Computed values

Formula; Space group; System; Functional; Remark; Result; observed
GeSiO4; Cmmm; (100) surface, 15.2 Å film; rigid-ion Morse (force field); -; surface energy per unit area 2.00 J/m²; -
PbBi; -; (110) film, about 12 Å thick ({100} on the underlying cubic axes), with Zn for the outermost Pb; DFT (PBE); -; work function φ 4.15 eV; -
BN; P-6m2; neutral B vacancy (site 1 of 2), 48-atom cell; rev-vdW-DF2; -; "average outward relaxation of the first-neighbor shell around the defect 0.071 Å; maximum host-atom displacement 0.071 Å"; -
BC8; -; nanosheet, middle one of the dopant pairs; HSE06 hybrid DFT; doubtful; work function φ 5.97 eV; -
Cd2ZnSeTe2; Imm2, #44; -; PBE0@PBE; -; theoretical band gap Eg 2.00 eV; -
tantalum nitride; P-6m2, #187; Nb-for-Ta substitution, 1-in-18 doping, with -2.4% equibiaxial strain parallel to (0001); r2SCAN+SOC; -; DOS within ~0.4 eV of EF 0.030 states/eV per atom; -
WMoS2Te2; Cm, #8; nanosheet, 1 ML; HSE06@PBE; -; theoretical band gap Eg 1.72 eV; -
2H-barium cobaltite; -; -; AM05; -; magnetic moment per atom 0.20 μB/atom; -
beta-silicon nitride; P63/m, #176; -; RPBE; -; theoretical band gap Eg 4.16 eV; Si3N4 (Fd-3m): band gap = 4.85 eV (powder, soft X-ray emission and absorption)
WMoS3Se; Cm, #8; neutral Se-site vacancy, 36-site supercell, all Δμ = 0 relative to the elemental phases; MACE-MPA-0+D3(BJ) (machine-learned potential); -; energy of formation 2.60 eV; -
boron subphosphide; R-3m, #166; neutral B-site vacancy (next to 5 B and 1 P), calculated in a cell of 28 atoms; DFT (PBEsol); doubtful; "total spin magnetic moment of the cell 0.007 μ_B; maximum local spin moment 0.001 μ_B"; -
CuAg2TeS3Cl; Cm, #8; -; AM05; -; "harmonic mean of the directional hole effective masses 0.897 m_0; energy relative to the composition-weighted average of Cu3TeS3Cl and Ag3TeS3Cl in their R3m forms -2.123 meV/atom"; -
Bi3SbTe6; Cm, #8; nanosheet, 1 ML; PBE+D3(BJ); -; "⟨dNN⟩ 3.051 Å; thickness between the outermost atoms 7.555 Å; lattice constant a 4.312 Å; unit cell dimension b 7.479 Å"; -
HfNbCN; R3m, #160; Zr-for-Nb substitution, on 1 of 7 sublattice sites; DFT (PBEsol); -; energy of substitution -1.03 eV; -
(0001) ilmenite-type nickel(II) titanate surface; -; 18.1 Å thin film; DFT-LDA; doubtful: it includes the strain energy of another functional's geometry; surface energy per unit area 1.76 J/m²; -
NiAg; P4/mmm, #123; -; revPBE; -; magnetic moment per atom 0.15 μB/atom; -
LiTiO2; I41/amd, #141; neutral interstitial C atom, calculated in a cell of 32 atoms; RPBE; -; DOS within ~0.4 eV of EF 0.294 states/eV per atom; -
(110) Nb3Mo4 surface; C2/m, #12; 8.7 Å thin film; DFT (PBE); doubtful: it includes the strain energy of another functional's geometry; surface energy per unit area 2.75 J/m²; -
SnPbS2; P4/mmm; (110) surface, 5.9 Å film; HSE06 hybrid DFT; -; theoretical band gap Eg 2.01 eV; bulk SnPbS2 (Pnma): optical gap = 1.05 eV
Ti2CuAl; Pmmm; neutral Cu-on-Al antisite, 32-atom cell; DFT (PBEsol); -; "average outward relaxation of the first-neighbor shell around the defect -0.021 Å; maximum host-atom displacement 0.034 Å"; -
(11-20) wurtzite cadmium sulphide surface; P63mc, #186; 6.2 Å thin film; DFT (PBEsol); -; theoretical band gap Eg 2.04 eV; bulk CdS (P63mc): band gap = 2.4 eV (bulk)
Al4SbAs2P; P-42m; -; DFT (PBEsol); -; "ρ 3.597 g/cm³; ⟨dNN⟩ 2.450 Å; lattice constant a 5.745 Å; cell length c 5.741 Å; mean interatomic distance between arsenic and its 4 nearest neighbouring atoms 2.476 Å; mean interatomic distance between antimony and its 4 nearest neighbouring atoms 2.592 Å"; -
(100) IrSbS surface; Pmn21, #31; 3.8 Å thin film; PBE0@PBE; -; theoretical min. direct gap 1.450 eV; -
(11-20) In2PAs surface; R3m, #160; 4.3 Å thin film; HSE06 hybrid DFT; -; theoretical band gap Eg 2.35 eV; -